Computed values

LuRuGe in Pnma by r²SCAN+rVV10 => V/N 17.6 Å³ per atom [lab value: volume 17.81 Å³/atom (diffraction)]
CdCuGaS3 in Cc, #9 by HSE06+D3 => V/N 20.1 Å³ per atom
Ge2SiSn in I-42d, #122 by r²SCAN => V/N 24.6 Å³ per atom
Hg2S3Zn in Cmc2_1, #36 by r²SCAN => V/N 23.6 Å³ per atom
Sc4Ir7Si6 in Im-3m by r²SCAN => V/N 15.2 Å³ per atom
Fe3NbNi12 in P4/mmm, #123 by r²SCAN => V/N 11.2 Å³ per atom
Ni2Si2Zn in P-3m1, #164 by r²SCAN => V/N 12.5 Å³ per atom
Co6La12Te in Im-3, #204 by r²SCAN => V/N 28.4 Å³ per atom
hexagonal zinc metatitanate by r²SCAN => V/N 10.3 Å³ per atom
Ge2Ni5 in P6_3cm, #185 by r²SCAN => V/N 11.5 Å³ per atom
cubic double perovskite Ba2O6TaYb by r²SCAN => V/N 14.8 Å³ per atom [lab value: volume 14.77 Å³/atom (diffraction)]
P2TeSe2 in C2/m by r²SCAN+rVV10 => V/N 24.6 Å³ per atom
pyrochlore yttrium dititanate by r²SCAN => V/N 11.7 Å³ per atom [lab value: volume 11.70 Å³/atom (293 K, diffraction)]
Ba3Gd2O7 in I4/mmm, #139 by r²SCAN => V/N 17.8 Å³ per atom
orthorhombic BeSiN2 in Pna21 by r²SCAN => V/N 8.3 Å³ per atom [lab value: volume 8.36 Å³/atom (diffraction)]
RbGa3 in I-4m2 by r²SCAN => V/N 24.7 Å³ per atom
AsGaSZn in R3m, #160 by r²SCAN => V/N 21.3 Å³ per atom
Al2Te6Zn3 in R3, #146 by r²SCAN => V/N 30.4 Å³ per atom
Bi3Te2Se in P-3m1 by rev-vdW-DF2 => V/N 33.3 Å³ per atom
Ca2Ce2H9 in I4/mmm by r²SCAN => V/N 12.6 Å³ per atom
As3Mg4Na in P4/mmm, #123 by r²SCAN => V/N 24.4 Å³ per atom
Rb2Se2Te in Cmc2_1, #36 by r²SCAN+rVV10 => V/N 34.6 Å³ per atom
sodium hexafluorocobaltate in P2_1/c, #14 by r²SCAN+rVV10 => V/N 11.3 Å³ per atom
Ge2Se3 in R-3m, #166 by vdW-DF-cx => V/N 21.7 Å³ per atom
GeO9V3 in Cc, #9 by r²SCAN+U => V/N 14.6 Å³ per atom
Ag2HgSe4Si in I-42m, #121 by r²SCAN => V/N 25.9 Å³ per atom
PrInTe2 in R-3m by r²SCAN+rVV10 => V/N 35.3 Å³ per atom
Li2Pt2H5 in Imma by r²SCANh => V/N 8.7 Å³ per atom
ScNiSi3 in Cmmm by r²SCAN => V/N 15.1 Å³ per atom
CrOF in Pmmn by r²SCAN+U+rVV10 => V/N 10.7 Å³ per atom
hexaboron monoxide in Cmcm, #63 by r²SCAN => V/N 7.3 Å³ per atom [lab value: B6O (R-3m): volume 7.34 Å³/atom (diffraction)]
IrNSiSr in P4/nmm, #129 by r²SCAN => V/N 16.9 Å³ per atom